r²SCAN+SOC run on Ag2ZnGeS2Te2 in #42 finished: E_form = -0.28 eV per atom
r²SCAN run on KBaTa2O6 in Fm-3m finished: cell volume per atom = 13.2 Å³/atom
r²SCAN run on ZrCo2As2 in #139, using the ZrCo2P2 cell parameters finished: D(E) averaged from about 0.2 eV below to about 0.2 eV above E_F = 0.312 states/eV per atom, spin polarization near the Fermi level = -13.96 %, maximum local spin moment = 0.670 Bohr magnetons
PET-OMat-S (machine-learned potential) run on LaZnCd in #194 finished: cell volume per atom = 25.5 Å³/atom
r²SCAN run on Pd3Zn in #221, biaxially strained by -1.5% in the (001) plane finished: mass per unit volume = 11.07 g/cm3, mean nearest-neighbour distance = 2.697 angstrom, minimum first-shell coordination distance d_min of Zn = 2.697 angstrom, longest Zn bond length in the first coordination shell = 2.752 angstrom, out-of-plane strain ε_⊥ for the (001) orientation = 2.475 %
r²SCAN run on Sc3C2 in #164 finished: D(E) averaged from about 0.2 eV below to about 0.2 eV above E_F = 0.330 states/eV per atom
BEEF-vdW run on Ta6NiPt in Pm-3 (remark: doubtful: the average over energy may be far from the value at the Fermi level itself, and can even change the other way) finished: D(E) averaged from about 0.4 eV below to about 0.4 eV above E_F = 1.014 states/eV per atom
vdW-DF-cx run on BaCd3Te4 in #123, using the BaCa3Te4 cell parameters finished: D(E) averaged from about 0.2 eV below to about 0.2 eV above E_F = 0.504 states/eV per atom
r²SCAN run on PbZn4SeTe4 in #139 finished: lowest ω_opt(Γ) (< 0 if imaginary) = -59.22 cm⁻¹
PBEsol run on AuAg3 in #187 finished: phonon contribution to the basal-plane electrical resistivity at 300 K = 2.436 micro-ohm cm, c-axis ρ_e-ph at 300 K = 2.936 micro-ohm cm, electron-phonon coupling constant λ = 0.175, average distance an electron travels between collisions at 300 K = 35.31 nm
r²SCAN run on Ga4Al3Sb7 in #160 finished: calculated smallest valence-to-conduction band gap at the same k-point = 0.739 eV
rev-vdW-DF2 run on Hf2MoAg in #123 finished: D(E) averaged from about 0.2 eV below to about 0.2 eV above E_F = 0.781 states/eV per atom, average Fermi velocity = 4.174 10⁵ m/s
r²SCAN+D3(BJ) run on HfVCN in #31 finished: cell volume per atom = 10.7 Å³/atom
MACE-MPA-0 (machine-learned potential) run on Sr2Fe2OS2Cl2 in #139, under uniaxial strain of +2% in the [001] direction (remark: without LO-TO splitting) finished: highest phonon wavenumber at q = 0 (without LO–TO splitting) = 289 cm⁻¹
optB88-vdW run on cadmium titanate (CdTiO3) in #161 finished: cell volume per atom = 11.6 Å³/atom; vs expt.: CdTiO3 (Pna21): volume = 11.03 Å³/atom (diffraction)
HSE06 run on InSiO3 in #162 finished: compression modulus = 134 GPa